When MgTiO3 (R-3) is measured, the volume is 10.26 Å³/atom (diffraction). At the DFT-PBEsol level, the magnesium titanium oxide MgTiO3 in R-3c shows a volume of 10.2 Å³/atom. At the DFT-PBE level, CuAlSSe in R3m shows a volume of 21.0 Å³/atom. At the DFT-PBE level, SrSnNbTiO6 in F-43m shows a volume of 12.8 Å³/atom. At the DFT-PBE level, the lithium zirconium molybdenum oxide Li2ZrMoO6 in R3 (P = 2.5 GPa) shows a volume of 10.8 Å³/atom. At the DFT-PBE level, Si3As4 in P63/m shows a volume of 25.5 Å³/atom. According to PBE+D3(BJ), MoWS4 in P-6m2 has a volume of 17.3 Å³/atom. At the PBEsol+D3 level, Li6S2HI in C2 (-1.5% isotropic strain within the (001) plane) shows a volume of 17.0 Å³/atom. Measurements on Cu2O (Pn-3m) at ambient pressure find a volume of 12.96 Å³/atom (diffraction). At the PBEsol+D3(BJ) level, cuprite Cu2O (P = 6 GPa) shows a volume of 12.0 Å³/atom. At the PET-OMat-S (machine-learned potential) level, SiSn in Pmma shows a volume of 27.7 Å³/atom. At the DFT-PBEsol level, Ag2Cu3NiSn2 in Pm (+1% uniaxial strain along [001]) shows a volume of 15.1 Å³/atom. At the DFT-PBEsol level, the hafnium zirconium nitride HfZrN2 in P-6m2 shows a volume of 11.6 Å³/atom. In the lab, LaNbO4 (C2/c) shows a volume of 13.85 Å³/atom (diffraction). According to DFT-PBEsol, the lanthanum niobium oxide LaNbO4 in P-4m2 has a volume of 12.4 Å³/atom. According to DFT-PBEsol, Ag6GaSb in Pmm2 (-1.5% uniaxial strain along [100]) has a volume of 17.5 Å³/atom. According to DFT-PBE, the niobium nickel silicide NbNiSi in F-43m (-2.25% isotropic strain within the (111) plane) has a volume of 14.9 Å³/atom. According to DFT (LDA), HfSnS2Se2 in P3m1 (-1.2% biaxial strain in the (0001) plane) has a volume of 22.4 Å³/atom. Experimentally, unstrained Na2Cu2TeO6 (C2/m) has a volume of 12.23 Å³/atom (200 K, diffraction). At the DFT-PBEsol level, Na2Cu2TeO6 in C2/m (+1.5% uniaxial strain along [001]) shows a volume of 12.5 Å³/atom. According to PET-OMAD-S (machine-learned potential), Ga2Al2N3As in Pm has a volume of 13.4 Å³/atom. According to PET-OMat-S (machine-learned potential), the Ta-Ru-Ir-Co compound TaRuIrCo in Pmmm ([100] axis strained uniaxially by -1.6%) has a volume of 14.0 Å³/atom. As measured, NiSi2 (Fm-3m) at ambient pressure has a volume of 13.17 Å³/atom (diffraction). At the DFT-PBEsol level, the nickel silicide NiSi2 in Fm-3m (P = 16 GPa) shows a volume of 12.0 Å³/atom. According to MACE-MPA-0 (machine-learned potential), Ti8Mo4CN3 in P-3m1 (P = 12 GPa) has a volume of 12.5 Å³/atom. According to MACE-MPA-0 (machine-learned potential), Sr3GeSe in P3m1 has a volume of 36.0 Å³/atom. According to PET-MAD-S 1.6+D3(BJ) (machine-learned potential), Ga2ScInN4 in R3m has a volume of 10.5 Å³/atom. According to SevenNet-l3i5 (machine-learned potential), MgCa2TeO6 in Fm-3m has a volume of 12.3 Å³/atom. According to SCAN, the magnesium zinc oxide Mg3ZnO4 in Pm-3m (+1.6% isotropic strain within the (001) plane) has a volume of 9.5 Å³/atom. At the PBE+D3(BJ) level, Ga4N3P in P3m1 (remark: doubtful: the cell may not be fully relaxed) shows a volume of 17.8 Å³/atom. At the DFT-PBEsol level, In5PAs4 in I-4 shows a volume of 27.6 Å³/atom. At the PET-OMat-S+D3(BJ) (machine-learned potential) level, the hafnium titanium sulfide HfTiS4 in P-3m1 (-1% isotropic strain within the (0001) plane) shows a volume of 19.6 Å³/atom. Experiment gives GaN (P63mc) a volume of 11.52 Å³/atom (diffraction). At the DFT (r2SCAN) level, zinc-blende GaN in F-43m shows a volume of 11.7 Å³/atom. When GeTe (Fm-3m) is measured, the volume is 26.81 Å³/atom (diffraction). According to MS2, cubic GeTe has a volume of 25.4 Å³/atom. Experiment gives Ca (Fm-3m) a volume of 43.93 Å³/atom (298 K, diffraction). According to DFT-PBE, fcc Ca has a volume of 42.2 Å³/atom. According to MACE-MPA-0 (machine-learned potential), the magnesium cadmium zinc telluride MgCdZnTe3 in P3m1 has a volume of 26.6 Å³/atom. According to PET-OMat-S (machine-learned potential), Pb5SnS4Se2 in P1 (+0.5% isotropic strain within the (001) plane) has a volume of 28.0 Å³/atom.